Computed values

## K2LiP (#160)
PET-MAD-S 1.6 (machine-learned potential) results
remark: doubtful: it relaxed to a cell whose proportions differ from the given one's by over 8%
bulk modulus: 12 GPa

## CSn7 (#25), uniaxial [001] strain of +1.5%
LDA results
volume: 28 Å³/atom

## MoW3 (#10), in the unit cell of TiW3
r²SCAN results
phonon-limited resistivity at 300 K: 5 μΩ cm

## KIrSe2 (R-3m)
HLE17 results
hole mass (harmonic mean over directions): 1.078 m_e

## zinc-blende BP (F-43m), -2.4% uniaxial strain along [001]
optB88-vdW results
volume: 12 Å³/atom
experimental value: unstrained BP (F-43m): volume 11.68 Å³/atom (diffraction)

## roquesite (copper indium sulfide), (100) in-plane biaxial strain of -1%
r²SCAN results
lowest optical phonon at the zone centre (negative if imaginary): 70.86 cm⁻¹

## AgCuZn2 (#139)
HSE results
density of states within about 0.2 eV of the Fermi level: 0.215 states/eV per atom
mean Fermi velocity: 15.87 10⁵ m/s

## RbMg4P2Bi (R-3m)
r²SCAN results
calculated band gap: 1.5 eV

## Al2InN3 (#164), uniaxial [11-20] strain of +0.8%
PET-OMat-S (machine-learned potential) results
energy relative to the unstrained cell: 0.675 meV/atom
uniaxial stress, positive in tension: 2.712 GPa

## AsLaPt (#187)
vdW-DF2 results
volume: 25 Å³/atom

## thallium bismuth telluride (TlBiTe2) (#160)
PET-MAD-S 1.6 (machine-learned potential) results
mean lattice thermal conductivity at 300 K: 0.661 W/(m K)
lattice thermal conductivity across the c axis at 300 K: 0.687 W/(m K)
lattice thermal conductivity along the c axis at 300 K: 0.610 W/(m K)
mean lattice thermal conductivity at 300 K with a single isotope of each element: 0.662 W/(m K)

## α-V2O5 (Pmmn), +0.5% biaxial strain in the (001) plane
GGA-PBEsol results
static permittivity: 19
experimental value: unstrained V2O5 (Pmmn): static permittivity 14

## Ca2AlSi (Amm2)
PET-MAD-S 1.6 (machine-learned potential) results
energy of formation: -0.5 eV/atom

## AsCa2LiO (#123)
HSE results
calculated band gap: 1.1 eV

## BaSc2Y (#123)
HSE03 results
calculated band gap: 0.0 eV

## AgLaY (#63)
GGA-PBEsol results
elastic Debye temperature: 209.1 K

## Ca2N4SnZr (#10), at 6 GPa
HSE12s results
volume: 13 Å³/atom

## Al4CuRu (#166)
MACE-MPA-0 (machine-learned potential) results
remark: without LO-TO splitting
top optical phonon: 301 cm-1

## ScSn2Zr3 (#115)
GGA-PBEsol results
elastic constant C33: 210.8 GPa
elastic constant C44: 37.54 GPa
Drude plasma energy (mean over directions): 3.154 eV
Drude plasma energy (in the basal plane): 3.605 eV
Drude plasma energy (along c): 1.961 eV
resistivity times mean free path, ρλ (mean over directions): 15.98 10⁻¹⁶ Ω m²

## Co4GaY (#216), -3% uniaxial deformation along [001], cell otherwise fixed
rMS-RPBEl results
net moment: 0.7 μB/atom
experimental value: unstrained Co4GaY (alloy, P6/mmm): saturation moment per atom 0.7167 μB (4 K, magnetisation to 9 T)

## CuGaO6Sn2 (#146)
GGA-PBEsol results
volume: 11 Å³/atom

## RaMgPH (P3m1), -0.5% biaxial strain in the (0001) plane
r²SCAN+D3(BJ) results
volume: 22 Å³/atom

## CSi5Y8 (#82)
PET-OMat-S (machine-learned potential) results
lowest optical phonon at the zone centre (negative if imaginary): -38.45 cm⁻¹

## AlInPb2 (#123)
HSE results
remark: doubtful: it relaxed to a cell whose proportions differ from the given one's by over 8%
density of states within about 0.2 eV of the Fermi level: 0.461 states/eV per atom
mean Fermi velocity: 9.958 10⁵ m/s